Simulation summary

We ran HSE06 on tetragonal Cu₂HgSnTe₄ (I4̄2m) (under biaxial strain of +2.25% in the (001) plane) and found that its calculated energy gap is 0.32 eV.
When tetragonal Al₇PSb₆ (I4̄m2) is calculated with LDA (VWN), the calculated energy gap is 0.80 eV.
When tetragonal CaMg₂NP (P4/mmm) is calculated with r2SCAN, the calculated energy gap is 0.64 eV.
We ran PBEsol on tetragonal La₂PtO₂ (I4/mmm) and found that its calculated energy gap is 1.18 eV.
We ran DD-RSH-CAM on hexagonal KGdPo₂ (P6₃/mmc) and found that its calculated energy gap is 1.39 eV.
When rhombohedral K₂H₆GeO₆ (R3̄) is calculated with PBEsol, the calculated energy gap is 4.26 eV.
We ran HSE06 on tetragonal Cd₂SeS (P4̄m2) and found that its calculated energy gap is 1.73 eV.
We ran r2SCAN on trigonal Mg₇BeSe₈ (P3m1) and found that its calculated energy gap is 3.37 eV.
When monoclinic Lu₄N₂O₃ (C2/m) is calculated with r2SCAN+D3(BJ)-ATM, the calculated energy gap is 2.25 eV.
When cubic Ru₃Pt (Pm3̄m) is calculated with v2-sregTM, the calculated energy gap is 0.00 eV.
When tetragonal In₂Ga₂AlAs₅ (I4̄m2) (+1.6% equibiaxial strain in (001), other strain components zero) is calculated with r2SCANh+SOC, the calculated energy gap is 0.95 eV.
We ran r2SCAN on tetragonal PdRh₂ (I4/mmm) and found that its calculated energy gap is 0.00 eV.
When orthorhombic HRhS₂ (Pmn2₁) is calculated with PBEsol+DMFT, the calculated energy gap is 0.58 eV.
We ran r2SCAN on cubic CoIr₇ (Fm3̄m) and found that its calculated energy gap is 0.00 eV.
When cubic Nb₆PtAl (Pm3̄) is calculated with r2SCAN+SOC, the calculated energy gap is 0.00 eV.
When hexagonal NbAgRu (P6₃/mmc) (lattice fixed to that of NbCuAg) is calculated with rVV10, the calculated energy gap is 0.00 eV.
When cubic Ce₃AlN (Pm3̄m) is calculated with PBEsol+SOC, the calculated energy gap is 0.00 eV.
When tetragonal Hf₂TaIn (P4/mmm) is calculated with HSE06, the calculated energy gap is 0.00 eV.
We ran HSEsol on hexagonal AgRu₂ (P6₃/mmc) and found that its calculated energy gap is 0.00 eV.
We ran GW (G₀W₀@r2SCAN) on LiNbPtZn (F-43m) and found that its calculated energy gap is 0.77 eV.
When monoclinic Sr₄As₂ClBr (P2/m) (under biaxial strain of +1% in the (100) plane) is calculated with HSE06, the calculated energy gap is 2.06 eV.
When tetragonal AlRh₂NiC (P4/mmm) is calculated with LDA (VWN), the calculated energy gap is 0.00 eV.
When tetragonal MgZn₄S₅ (I4̄m2) is calculated with HSE06, the calculated energy gap is 3.54 eV.
When orthorhombic Ga₂AlBP₄ (Amm2) (uniaxial strain ∥ [010]: -3%) is calculated with DD-RSH-CAM, the calculated energy gap is 1.52 eV.
When trigonal HfZrS₃Te (P3m1) is calculated with r2SCAN, the calculated energy gap is 0.00 eV.
When orthorhombic ScPO₄ (Cmmm) is calculated with HSE06, the calculated energy gap is 3.04 eV. When ScPO4 (I41/amd) is measured, the optical gap is 7.5 eV (powder, exciton peak in VUV luminescence excitation spectrum).
We ran DD-r2SCANH on CsNO2 (C2) and found that its calculated energy gap is 7.53 eV.
We ran rev-vdW-DF2 on ScFeCo2C (P4/mmm) and found that its calculated energy gap is 0.00 eV.
When tetragonal ZrTiNi (P4/nmm) (lattice fixed to that of ZrTiPd) is calculated with r2SCAN-L, the calculated energy gap is 0.00 eV.
When Ba3Sn2O7 (Cmmm) is calculated with r2SCAN+rVV10, the calculated energy gap is 2.59 eV.
We ran HSE06 on BePb2Sn3Te6 (C2/m) and found that its calculated energy gap is 0.31 eV.
When Cu3SbS4 (P-43m) (-2.4% uniaxial strain along [111]) is calculated with r2SCAN, the calculated energy gap is 0.00 eV. When unstrained Cu3SbS4 (famatinite, I-42m) is measured, the band gap is 0.74 eV (298 K).